Ni2SbAs (space group P-6m2), (11-20) surface, 11.3 Å film
functional: r2SCAN meta-GGA
computed band gap: 0.00 eV

MnO₄V(100) surface (space group Cmmm), t_film = 6.3 Å
functional: RPBE
net magnetic moment: 0.67 μB/atom

InGa2SbAs2 (space group P3m1), (11-20) surface, 8.6 Å film
functional: AM05
remark: doubtful: it includes the strain energy of another functional's geometry
surface energy: 0.48 J/m2

ordered Mg₀.₅Zn₀.₅O (space group P4̄m2), Cu dopant on a Zn site, site fraction 1/8
functional: r2SCAN meta-GGA
net spin moment of the cell: 1 μB
largest spin moment on one atom: 0.627 μB

HfN₂Ta (space group P6̄m2)
functional: DFT (PBE)
formation energy: -1.38 eV/atom

B₂FeNi(010) surface (space group Pmn2₁), t_film = 10.2 Å
functional: BLYP
surface energy: 1.80 J/m2

NaCdSb (space group Pnma), neutral Cd vacancy, 24-atom cell, from the pure elements
functional: r2SCAN meta-GGA
formation energy: 1.33 eV

InN
functional: HSEsol
computed smallest direct gap: 0.535 eV
lab value: band gap 0.7 eV (photoluminescence)

zinc-blende CSi, Ga dopant on a Si site, site fraction 1/16
functional: DFT (PBE)
computed widest gap near the Fermi level: 1.392 eV
computed gap between filled and empty levels: 0.000 eV
lab value: undoped CSi (3C, F-43m): band gap 2.3 eV (indirect)

Si(001) surface, 12.2 Å slab, dangling bonds saturated with H
functional: HSE06 hybrid DFT
ionization energy: 5.38 eV

Al₂CoRh (space group P4/mmm), neutral Al-site vacancy, 32-atom host supercell, chemical potentials taken from the elemental phases
functional: MACE-MPA-0 (machine-learned potential)
formation energy: 3.02 eV

As₂CoNi(001) surface (space group Pnnm), t_film = 3.6 Å
functional: DFT (PBEsol)
work function: 4.92 eV

Nb2AlC MAX phase (space group P63/mmc), neutral Al vacancy, 32-atom cell
functional: DFT (PBE)
density of states within about 0.4 eV of the Fermi level: 0.470 states/eV per atom

CuPt-ordered GaP₀.₅As₀.₅
functional: DFT (PBE)
volume: 22.2 Å³/atom

Ge₄LaSr(112̄0) surface (space group P6/mmm), t_film = 8.7 Å
functional: revPBE
remark: doubtful: it includes the strain energy of another functional's geometry
surface energy: 0.36 J/m2

O₃Y₂(001) surface (space group P4̄2₁c), t_film = 11.7 Å
functional: DFT (PBEsol)
ionization energy: 4.07 eV

t-Te(0001) surface, t_film = 17.9 Å
functional: DFT-LDA
remark: doubtful
electron affinity: 5.25 eV
lab value: Te (P3121): electron affinity 4.6 eV

3R-MoS₂, sheet, 3-layer
functional: SevenNet-l3i5+D3(BJ) (machine-learned potential)
cleavage energy: 0.56 J/m2

S₄SnTi (space group P3̄m1), In dopant on a Ti site, site fraction 1/4
functional: r2SCAN+rVV10
remark: doubtful
computed widest gap near the Fermi level: 0.638 eV

Al₂Ga₃In₃N₈ (space group Cm), neutral Ga-site vacancy (site 2 of 3), 32 atoms per supercell
functional: HSE06 hybrid DFT
remark: doubtful
computed widest gap near the Fermi level: 1.044 eV

zinc-blende Si₀.₅Ge₀.₅, neutral Si-site vacancy, 54 atoms per supercell
functional: r2SCAN meta-GGA
mean outward shift of the defect site's first shell of neighbours: -0.128 Å
largest shift of a host atom: 0.128 Å

Hg₂Te₃Zn (space group Cc)
functional: PET-MAD-S 1.6 (machine-learned potential)
bulk modulus: 42 GPa

GaSb, (110) film, thickness ≈ 9 Å, N substituted for the outermost Sb
functional: DFT-LDA
density of states within about 0.2 eV of the Fermi level: 0.639 states/eV per atom

nevskite (BiSe) (space group P-3m1), S substituting for Se (site 2 of 3), 4.17% S
functional: PBE+D3(BJ)
lattice constant a: 4.217 Å
lattice constant c: 22.57 Å
mean distance from the doped site to its 6 nearest neighbours: 3.020 Å
change in volume per atom: -0.580 %

ordered Sn₀.₂₅Si₀.₇₅(112̄0) surface (space group R3m), 6.1 Å slab, dangling bonds saturated with H
functional: DFT-LDA
ionization energy: 4.97 eV

I₂K₄O(100) surface (space group I4/mmm), t_film = 13.4 Å
functional: DFT (PBE)
electron affinity: 1.84 eV

AlAs₅GaIn₃ (space group Cm), neutral As-site vacancy (next to 1 Al and 3 In), 30 atoms per supercell
functional: r2SCAN meta-GGA
mean outward shift of the defect site's first shell of neighbours: -0.299 Å
largest shift of a host atom: 0.436 Å

Au₂Ti (space group I4/mmm), Nb dopant on a Ti site, site fraction 1/9
functional: DFT (PBEsol)
density of states within about 0.4 eV of the Fermi level: 0.710 states/eV per atom
spin polarisation near the Fermi level: 13.59 %
net spin moment of the cell: 1.873 μB
largest spin moment on one atom: 0.305 μB

Au2Cu (space group P-3m1), Zn substituting for Au, 1 in 18
functional: MACE-MPA-0 (machine-learned potential)
substitution energy: -0.40 eV

GaN₄ScY₂(010) surface (space group Cm), t_film = 6.5 Å
functional: PW91
ionization energy: 2.94 eV

AlC₄SiTi₆ (space group P6̄m2), O dopant on a C site (site 1 of 2), site fraction 1/16
functional: MACE-MPA-0 (machine-learned potential)
substitution energy: -3.31 eV

HfTiZr2Si4O16 (space group C2), neutral Si vacancy (site 1 of 3), 24-atom cell
functional: DFT (PBE)
mean outward shift of the defect site's first shell of neighbours: 0.217 Å
largest shift of a host atom: 0.273 Å